DFT results

## Nd₃Ni₂TaO₉ (P2₁/c)
r²SCAN+U results
remark: 4f levels left out
calculated band-gap energy: 3.38 eV

## pyrite-type FeSe₂
r2SCAN results
density: 7.39 g/cm^3
formation energy with respect to competing phases: 52 meV per atom
E_coh per atom: 3.51 eV per atom
expt.: density 7.34 g/cm³ (dzharkenite, pyrite type, from X-ray cell)

## KRuH₃ (P6₃/mmc)
r2SCAN results
net magnetization: 0.00 Bohr magnetons per atom

## Zr(SeO₃)₂ (P2₁/c)
the Bethe-Salpeter equation (on r²SCAN's bands) results
BSE binding energy of the lowest singlet exciton: 0.736 eV
energy of the first bright exciton relative to the lowest singlet exciton: 20 meV
offset above S1 of the lowest singlet exciton that is not optically dark: 20 meV
total oscillator strength of the lowest bright exciton: 0.34 per nm³
polarization-maximized oscillator strength of the lowest bright excitonic transition: 1.0 per nm³
singlet–triplet exchange splitting of the lowest exciton: 479.6 meV

## LiNi₂O₄ (I4₁/amd)
r²SCAN+U results
cell volume per atom: 9.2 A^3/atom

## Zr5Al2AsN (C2/c)
r2SCAN results
net magnetization: 0.00 Bohr magnetons per atom

## Pd₈Ge (I4/mmm)
r2SCAN results
enthalpy of formation: -0.16 eV per atom

## Sc₂B₂Se (P6̄m2)
r2SCAN results
cell volume per atom: 13.7 A^3/atom

## Al₂SnO₅ (Cm), temperature: 300, grain: 1
r2SCAN results
c-axis κ_lat at room temperature from first-principles Boltzmann transport (r²SCAN): 18.56 W m-1 K-1

## (130) HfTiN surface (Cmmm)
r2SCAN results
work function Φ: 3.97 eV

## pyrochlore Lu₂V₂O₇, temperature: 300
Boltzmann equation in the hybrid HSE06 results
HSE06 mean relative line width of the phonon modes at room temperature from the Peierls-Boltzmann equation: 17.60 %

## RbMnP (P4/nmm)
r²SCAN+rVV10 results
Λ50 at room temperature (phonon BTE, r2SCAN): 54.9 nm
four-phonon scattering rate of heat-carrying phonons normalized to their total rate at room temperature (Boltzmann equation, r2SCAN functional): 9.0 %

## Ni₃B (R3̄c)
PBEsol results
cell volume per atom: 9.7 A^3/atom
expt.: Ni3B (Pnma): volume 9.48 Å³/atom (293 K, diffraction)

## Li2AlBTe4 (Pc)
B3LYP, of the electrons alone, at long wavelengths results
optical birefringence: 0.070
refraction index: 2.435

## TlCu3S2 (C2/m)
HSE06 results
calculated Eg (direct): 1.32 eV

## NaScTi₂O₆ (R3̄)
PBE0, of the electrons alone, at long wavelengths results
optical birefringence: 0.518
refraction index: 1.876